DFT results

compound & symmetry & case & measured & functional & volume [Å³ per atom] \\
\hline
NiB & P2$_1$/m & - & NiB (Cmcm): volume 8.02 Å³/atom (diffraction) & PET-OMat-S (machine-learned potential) & 8.0 \\
Sn$_2$Ge$_2$S$_3$Se & Cm & -1% biaxial strain in the (001) plane & - & PET-OMat-S (machine-learned potential) & 24.0 \\
CaAl3 & Fm-3m & - & - & PET-OMAD-S (machine-learned potential) & 19.7 \\
Sn$_3$S$_4$Se$_2$ & C2/m & - & - & r2SCAN+D3(BJ) & 24.3 \\
K$_2$Sn$_2$Se$_5$O & P1 & - & - & MACE-MPA-0 (machine-learned potential) & 31.8 \\
SnSiO$_4$ & C222$_1$ & - & - & SevenNet-0+D3(BJ) (machine-learned potential) & 15.6 \\
Ti$_2$Ir$_2$BiSb & P$\bar{4}$m2 & - & - & DFT (r2SCAN) & 19.9 \\
Ge$_4$PbC$_3$ & P3m1 & - & - & MACE-MPA-0 (machine-learned potential) & 16.7 \\
Ba$_2$Fe$_2$OS$_2$F$_2$ & I4/mmm & - & volume 18.03 Å³/atom (diffraction) & hybrid DFT (HSE06) & 18.2 \\
Ag$_2$ZnPbS$_4$ & I$\bar{4}$ & -1% biaxial strain in the (001) plane & - & r2SCAN+rVV10 & 23.2 \\
AuGaO$_2$ & R$\bar{3}$m & at 10 GPa & - & DFT (r2SCAN) & 11.4 \\
Ti$_3$Pt$_2$Au & P4/mmm & - & - & hybrid DFT (HSE06) & 16.0 \\